Computed values

| compound | space group | system | method | remark | result | expt. |
|---|---|---|---|---|---|---|
| GaAlO3 | Cm | N substituting for O (site 1 of 9), 1 in 27 | HISS | - | theoretical widest gap near the Fermi level 4.609 eV; theoretical gap between filled and empty levels 4.609 eV; net spin moment of the cell 1 μB; largest spin moment on one atom 0.680 μB | GaAlO3 (alloy, R-3c): band gap 6.45 eV (film, XPS energy-loss onset) |
| RhTa(101) surface | P4/mmm | 4.6 Å film | MVS | - | work function 4.60 eV | - |
| Pt₇Co₂ | Fmmm | - | r2SCAN+rVV10 | doubtful: it includes the strain energy of another functional's geometry | energy of formation -0.12 eV per atom | - |
| Sn5Te7 | P-3m1 | Bi substituting for Sn (site 2 of 3), 1 in 15 | r2SCAN | doubtful: it includes the strain energy of another functional's geometry | substitution energy 0.02 eV | - |
| Pd₂ScY | P4/mmm | - | PET-MAD-S 1.6 (machine-learned potential) | - | elastic constant C44 27.20 GPa; Poisson's ratio (Hill average) 0.343; longitudinal speed of sound in a polycrystal 4.141 km/s; transverse speed of sound in a polycrystal 2.025 km/s; elastic Debye temperature 250.9 K | - |
| Sr5InGe2 | Fmmm | neutral Sr vacancy (14-fold site), 32-atom cell | HSEsol | - | density of states within about 0.4 eV of the Fermi level 0.698 states/eV per atom | - |
| Ca2RhPt3 | R-3m | neutral C interstitial, 24-atom cell, from the pure elements | HSE06 | doubtful: it includes the strain energy of another functional's geometry | defect formation energy 2.51 eV | - |
| PtNiCu2Al6 | P3m1 | - | PBEsol | doubtful | density of states within about 0.4 eV of the Fermi level 0.200 states/eV per atom | - |
| ordered ZrBr₀.₅Cl₂.₅ | Amm2 | - | r2SCAN+D3(BJ) | - | lattice constant a 6.090 Å; lattice constant b 10.99 Å; lattice constant c 6.521 Å | - |
| Cu2AlBS4 | I-4 | (100) surface, 12.7 Å film | HSE06 | doubtful: the cells may differ in a second way, such as a distortion that only some of them made, so their differences needn't come from the stated change | ionization potential 6.55 eV | - |
| Sn₂BaCs₂S₄(010) surface | C2/m | 8.3 Å film | HSE06 | - | surface energy 0.15 J/m² | - |
| K6O2ClBr | Cmmm | - | HSE06 | - | theoretical widest gap near the Fermi level 2.283 eV; theoretical gap between filled and empty levels 2.283 eV | - |
| AgBF₅ | P4/n | oxygen atom occupying a fluorine lattice site (O_F) (2-fold site), 10% O | HSE06 | - | density of states within about 0.4 eV of the Fermi level 0.208 states/eV per atom | - |
| VInCsCl₆ | P312 | - | TASK | not the ground state | net moment 0.33 μB per atom | - |
| EuH₂(001) surface | Pnma | 3.5 Å film | HSE06 | doubtful: it includes the strain energy of another functional's geometry | surface energy 0.67 J/m² | - |
| GaZr₄Sb | P4/mcc | neutral interstitial hydrogen (Hᵢ), 24-atom cell, from the pure elements | PET-MAD-S 1.6 (machine-learned potential) | - | defect formation energy -0.77 eV | - |
| Ba3Sr3TiO8 | C2/m | - | PBEsol | - | volume 18.1 Å³ per atom | - |
| ZnNi₈Ir₂ | C2/m | silver atom occupying an iridium lattice site (Ag_Ir), 1 in 6 | PET-OMat-S (machine-learned potential) | - | substitution energy 1.07 eV | - |
| HfTl₂Br₂I₄ | C2/m | - | PBEsol | - | volume 35.9 Å³ per atom | - |
| CuKH₂ | I4̄2d | neutral hydrogen vacancy (V_H), 32-atom cell | r2SCAN | - | mean outward shift of the defect site's first shell of neighbours -0.112 Å; largest shift of a host atom 0.462 Å | - |
| BiInAuNi₃ | P3m1 | cadmium atom occupying an indium lattice site (Cd_In), 1 in 6 | r2SCAN+rVV10 | - | substitution energy 0.26 eV | - |
| NiCo₂(001) surface | I4₁/amd | 15.5 Å film | BEEF-vdW | - | theoretical band gap 0.00 eV | - |
| NaO₂Cl | C2/c | - | HISS | - | theoretical band gap 5.34 eV | - |
| Mn4CuO8 | C2/m | (100) surface, 7.6 Å film | PBEsol | - | ionization potential 4.46 eV | - |
| Pd₉FeMg₂ | P4/mmm | neutral antisite magnesium on the palladium sublattice (Mg_Pd) (site 3 of 4), 48-atom cell | r2SCAN | doubtful | net spin moment of the cell 18.13 μB | - |
| scheelite-type MoSrO₄ | - | silver atom occupying a molybdenum lattice site (Ag_Mo), 1 in 4 | HLE17 | - | net spin moment of the cell 3 μB; largest spin moment on one atom 0.766 μB | - |
| W2N3 | P63/mmc | B substituting for N (3-fold site), 1 in 24 | r2SCAN | doubtful: it includes the strain energy of another functional's geometry | substitution energy -4.22 eV | - |
| SrCaHgP2 | Cmc21 | (110) surface, 12.3 Å film | PBEsol | - | surface energy 1.00 J/m² | - |
| Zn₂Cd₃S₃Se₂(100) surface | Imm2 | 8.1 Å film | r2SCAN | - | electron affinity 3.97 eV | - |
| ZnMoF6 | - | Fe substituting for Mo in a sheet, 1 in 4 | r2SCAN | - | work function 6.95 eV | - |
| KNaCd2Sb2 | P-3m1 | (11-20) surface, 7.2 Å film | LDA | - | work function 4.13 eV | - |
| SnZrSe₄ | P2₁/m | isolated sheet, 1 layer | LDA | - | hole mass (harmonic mean over directions) 0.261 m_e | - |